{"formula": "Pd2GeS6", "sg": "C2/m", "xc": "rev-vdW-DF2", "mean electron effective mass [m_e]": 0.73}
{"formula": "AuInGeS4", "sg": "I-4", "xc": "DFT-r2SCAN", "mean electron effective mass [m_e]": 0.20}
{"formula": "Sb4SSeTe4", "sg": "Cm", "xc": "r²SCAN+rVV10", "mean electron effective mass [m_e]": 0.14}
{"formula": "wurtzite zinc sulfide", "sg": "P6_3mc", "case": "under +3.6% shear between [1-100] and [11-20]", "measured": "unstrained ZnS (P63mc): electron mass = 0.28 m_e (experimental value quoted from Madelung's 1992 compilation)", "xc": "r²SCAN+D3(BJ)", "mean electron effective mass [m_e]": 0.20}
{"formula": "C16H12O2Se9", "sg": "P-1", "xc": "DFT (LDA)", "remark": "doubtful", "mean electron effective mass [m_e]": 6.31}
{"formula": "In3Ga5Se5S3", "sg": "P3m1", "case": "under biaxial strain of -0.75% in the (0001) plane", "xc": "r²SCAN+D3(BJ)", "mean electron effective mass [m_e]": 0.17}
{"formula": "LaScAl2O6", "sg": "Imm2", "case": "under biaxial strain of -1.6% in the (001) plane", "xc": "DFT-PBEsol", "mean electron effective mass [m_e]": 1.64}
{"formula": "UBi2O6", "sg": "P-3m1", "case": "+1% biaxial strain in the (0001) plane", "xc": "mTASK", "mean electron effective mass [m_e]": 3.37}
{"formula": "anticotunnite lithium oxide", "case": "at 4 gigapascals", "xc": "DFT-r2SCAN", "remark": "doubtful: two programs disagree under PBEsol", "mean electron effective mass [m_e]": 0.98}
{"formula": "cinnabar (HgS)", "sg": "P3221", "measured": "HgS (zinc blende, F-43m): electron mass = 0.05 m_e", "xc": "r²SCAN+D3(BJ)", "remark": "doubtful: two programs disagree under rev-vdW-DF2", "mean electron effective mass [m_e]": 0.59}
{"formula": "TiSi2O6", "sg": "C2", "case": "+3.6% uniaxial strain along [010], other dimensions held", "xc": "DFT-r2SCAN", "remark": "doubtful", "mean electron effective mass [m_e]": 5.03}
{"formula": "C6H11NO2", "sg": "P-1", "case": "+1.5% [010] uniaxial strain", "xc": "HSE06+D3(BJ)", "remark": "doubtful: a label or description may not fit the structure that was computed", "mean electron effective mass [m_e]": 2.06}
{"formula": "stannite Cu2CdSiTe4", "sg": "I-42m", "case": "+1.2% biaxial strain in the (110) plane", "xc": "DFT-PBEsol", "remark": "doubtful: the gap is so narrow that the bands may be inverted", "mean electron effective mass [m_e]": 0.17}
{"formula": "tetragonal calcium titanate", "case": "-0.75% [001] uniaxial strain", "xc": "DFT-r2SCAN", "remark": "doubtful", "mean electron effective mass [m_e]": 0.86}
{"formula": "KYSiSe2S2", "sg": "P21", "xc": "SCAN+rVV10", "remark": "doubtful", "mean electron effective mass [m_e]": 1.41}
{"formula": "yttrium arsenate", "sg": "P2_1/c", "xc": "DFT-PBEsol", "mean electron effective mass [m_e]": 0.47}
{"formula": "Ba2LaSbO6", "sg": "R-3", "case": "-1.5% biaxial strain parallel to (0001), zero out-of-plane strain", "xc": "DFT (LDA)", "mean electron effective mass [m_e]": 0.62}
{"formula": "Sb2SSe2", "sg": "C2/m", "case": "at 0.5 gigapascals", "xc": "r²SCAN+D3(BJ)", "mean electron effective mass [m_e]": 0.19}
{"formula": "RbBaTeF", "sg": "P4/nmm", "xc": "DFT-r2SCAN", "mean electron effective mass [m_e]": 0.60}
{"formula": "Ca3HfTiO7", "sg": "I4mm", "case": "at 4 gigapascals", "xc": "DFT-r2SCAN", "mean electron effective mass [m_e]": 0.69}
{"formula": "carbon", "sg": "C2/m", "case": "+1% [100] uniaxial strain", "measured": "unstrained C (diamond, Fd-3m): electron mass = 0.386 m_e (single crystal, conductivity, time-resolved cyclotron resonance)", "xc": "DFT-HSE06", "mean electron effective mass [m_e]": 0.43}
{"formula": "K3Rb3H4Br2", "sg": "C2", "xc": "DFT-r2SCAN", "mean electron effective mass [m_e]": 0.65}
{"formula": "Sr10N4SeS3", "sg": "P1", "case": "under biaxial strain of -3% in the (010) plane", "xc": "DFT-PBEsol", "mean electron effective mass [m_e]": 0.28}
{"formula": "CI3F3Si", "sg": "C2/m", "case": "at 1.5 gigapascals", "xc": "r²SCAN+D3(BJ)", "remark": "doubtful", "mean electron effective mass [m_e]": 1.05}
{"formula": "Sn2SeTe", "case": "isolated sheet", "xc": "DFT (LDA)", "remark": "doubtful", "mean electron effective mass [m_e]": 0.09}
{"formula": "LaPtSbO6", "sg": "P312", "xc": "DFT-r2SCAN", "remark": "doubtful", "mean electron effective mass [m_e]": 2.79}
{"formula": "C8H2I4O4", "sg": "C2/m", "xc": "vdW-DF-cx", "remark": "doubtful", "mean electron effective mass [m_e]": 0.97}
{"formula": "pyrite platinum pernitride", "case": "under biaxial strain of -1% in the (111) plane", "xc": "DFT-HSE06", "mean electron effective mass [m_e]": 0.68}
{"formula": "Al4GaNP4", "sg": "Imm2", "xc": "DFT-r2SCAN", "mean electron effective mass [m_e]": 0.24}
{"formula": "ZrMo2S8", "sg": "P-3m1", "xc": "mTASK", "mean electron effective mass [m_e]": 0.64}
{"formula": "YGaN2", "sg": "P3m1", "xc": "DFT-r2SCAN", "mean electron effective mass [m_e]": 0.22}
{"formula": "Na2AlH5", "sg": "P4/mmm", "case": "under biaxial strain of +1.2% in the (110) plane", "xc": "AM05", "mean electron effective mass [m_e]": 0.44}